DFT results

* Ru3Ir3Nb2 (P-3m1, #164): r2SCAN bulk modulus K 310 GPa
* Ti2Sb (P6_3/mmc, #194): HSE03 electronic DOS in a window of about ±0.2 eV centered on the Fermi energy 0.979 states/eV per atom, shear modulus (VRH average) 28.79 GPa, Hill-averaged Young's modulus 80.26 GPa, single-crystal elastic constant C11 168.5 GPa, single-crystal elastic constant C12 142.7 GPa, single-crystal elastic constant C13 56.49 GPa
* GaZnAg2Y4 (R-3m, #166), +2.25% shear strain between [1-100] and [11-20]: PBEsol electronic DOS in a window of about ±0.2 eV centered on the Fermi energy 0.928 states/eV per atom, strain energy per atom 1.091 meV/atom, tangential stress 0.704 GPa
* Ti2Hf4SiGe3 (Amm2, #38), +1.2% uniaxial strain along [100]: r2SCAN electronic DOS in a window of about ±0.2 eV centered on the Fermi energy 0.747 states/eV per atom, strain energy per atom 1.538 meV/atom, σ_uniaxial (tensile > 0) 2.182 GPa
* Ir3MnO8 (R-3m, #166), +2% uniaxial strain along [11-20]: LDA theoretical VBM–CBM gap 0.00 eV
* Mn2Zr2CSn2 (I4/mmm): SevenNet-l3i5 (machine-learned potential) average volume per atom 17.2 A^3/atom
* hexagonal disodium carbonate, -1% biaxial strain in the (0001) plane: HSE06 length of lattice vector a 5.166 Å, cell parameter along the c axis 6.348 Å, density 2.399 g cm⁻³, mean NN distance 1.673 Å, minimum first-shell coordination distance d_min of Na 2.328 Å, largest Na–ligand distance in the first coordination shell 2.592 Å; vs experiment: unstrained Na2CO3 (C2/m): density 2.532 g/cm³ (at STP); unstrained Na2CO3 (α, Na2SO4(I) type, P63/mmc): a = 5.22, c = 6.75 Å (high-temperature hexagonal phase)
* Zn2SeO (P-4m2, #115): PBEsol lowest zone-centre optic mode frequency (negative when imaginary) 56.89 cm⁻¹
* D019 GaFe3, spins 120° order: PBEsol mean NN distance 2.469 Å
* C5H4N2O3S2 (P-1, #2), at 1 GPa: HISS theoretical min. direct gap 3.699 eV
* Co5SnAs2 (Immm): MACE-MPA-0 (machine-learned potential) shear modulus (VRH average) 41.30 GPa, Hill-averaged Young's modulus 113.8 GPa, Poisson's ratio (Voigt–Reuss–Hill average) 0.378, longitudinal wave velocity of the polycrystalline aggregate 4.926 km s⁻¹, aggregate shear-wave velocity VS 2.181 km s⁻¹, Debye temperature from elastic wave velocities 308.1 K
* Li5Al2 (C2/c): PET-OMAD-S (machine-learned potential) heat of formation -0.10 eV atom⁻¹
* CdAg2SiSe3Te (Cm, #8): r2SCAN-L hole eff. mass (directional harmonic avg.) 0.922 m_0
* AuGaSTe (P3m1): rev-vdW-DF2 electronic DOS in a window of about ±0.2 eV centered on the Fermi energy 0.418 states/eV per atom
* ordered Sn0.25Ge0.125Si0.625 (Amm2, #38): PET-MAD-S 1.6 (machine-learned potential) lowest zone-centre optic mode frequency (negative when imaginary) 57.63 cm⁻¹
* Nb3Ta2W3 (Immm): r2SCAN electronic DOS in a window of about ±0.2 eV centered on the Fermi energy 0.814 states/eV per atom, shear modulus (VRH average) 65.84 GPa, Hill-averaged Young's modulus 180.1 GPa, Poisson's ratio (Voigt–Reuss–Hill average) 0.368, longitudinal wave velocity of the polycrystalline aggregate 4.665 km s⁻¹, aggregate shear-wave velocity VS 2.134 km s⁻¹
* NiRu3 (Pmm2, #25), -0.75% biaxial strain in the (001) plane: LAK electronic DOS in a window of about ±0.2 eV centered on the Fermi energy 1.041 states/eV per atom, mean Fermi speed 3.420 10⁵ m/s, strain energy per atom 2.409 meV/atom, mean in-plane stress σ∥ (positive = tensile) -3.845 GPa
* Ta6V2Au (Immm): GAM theoretical VBM–CBM gap 0.00 eV
* CaAgAs (P-62m): SevenNet-l3i5 (machine-learned potential) shear modulus (VRH average) 27.23 GPa, Hill-averaged Young's modulus 71.17 GPa, energy difference ΔE with respect to the P63mc phase -22.81 meV/atom, Poisson's ratio (Voigt–Reuss–Hill average) 0.307, longitudinal wave velocity of the polycrystalline aggregate 4.169 km s⁻¹, aggregate shear-wave velocity VS 2.200 km s⁻¹
* HfTiGe (P-62m), +2% uniaxial strain along [11-20], other dimensions held: PET-MAD-S 1.6 (machine-learned potential) strain energy per atom 4.600 meV/atom, σ_uniaxial (tensile > 0) 4.078 GPa
* Sn3Cu6PdNi2 (Imm2, #44), at 20 GPa: mBEEF electronic DOS in a window of about ±0.4 eV centered on the Fermi energy 0.375 states/eV per atom
* ordered Hf0.2Ti0.8N (I4/mmm, #139), +0.75% uniaxial strain along [110]: r2SCAN length of lattice vector a 3.055 Å, cell parameter along the c axis 21.52 Å, density 7.275 g cm⁻³, mean NN distance 2.097 Å, minimum first-shell coordination distance d_min of Ti 2.061 Å, largest Ti–ligand distance in the first coordination shell 2.275 Å
* Sn2MgO3 (Pmn21): SCAN hole eff. mass (directional harmonic avg.) 0.488 m_0
* NbHf2Ge2 (P4/mbm, #127): HSE06 electronic DOS in a window of about ±0.2 eV centered on the Fermi energy 0.325 states/eV per atom
* MnIr2 (C2/m): BEEF-vdW (remark: not the ground state; doubtful) average volume per atom 13.4 A^3/atom
* Cu4La2GeSb3 (P-4m2, #115): r2SCAN density 7.692 g cm⁻³, mean NN distance 2.740 Å, length of lattice vector a 4.480 Å, cell parameter along the c axis 10.43 Å, mean first-shell distance ⟨R⟩ for the Cu site 2.602 Å
* Al2In6P2Sb5As (Cm): r2SCAN average volume per atom 30.3 A^3/atom
* V3TiC2N2 (P-6m2, #187): r2SCAN (remark: doubtful) average volume per atom 9.3 A^3/atom
* Hf3AuN (Pm-3m): rVV10 average volume per atom 17.4 A^3/atom
* Cr5Au3 (P4/mmm): r2SCAN (remark: doubtful: it relaxed to a cell whose proportions differ from the given one's by over 8%) average volume per atom 15.9 A^3/atom
* C22H24S4 (P-1, #2): r2SCAN+D3(BJ) length of lattice vector a 6.045 Å, unit cell dimension b 10.44 Å, cell parameter along the c axis 15.66 Å, density 1.407 g cm⁻³, mean NN distance 1.205 Å; vs experiment: a = 10.701, b = 15.76, c = 6.242 Å (293.1 K, X-ray diffraction, on the paper's own axes)
* AgGaOS (P21/c): HSE03 theoretical VBM–CBM gap 1.58 eV